| formula | space group | system | method | remark | result | experimental value |
|---|---|---|---|---|---|---|
| Ag1 Li2 Pd1 | Fm-3m | (1 1 0) surface plane, 8.4 Å film | PW91 | doubtful: it includes the strain energy of another functional's geometry | E_surf 0.71 J/m^2 | - |
| Hf2 S4 Se2 Zr1 | C2/m | 2D sheet, 2 layers | LDA | - | E_vac − E_VBM 6.15 eV | - |
| scandium aluminate | R-3 | - | r2SCAN | - | volume 10.1 Å³/atom | ScAlO3 (Pnma): volume = 9.30 Å³/atom (diffraction) |
| In3 Sb1 | Pmm2 | - | r2SCAN | - | E_f 0.05 eV/atom | - |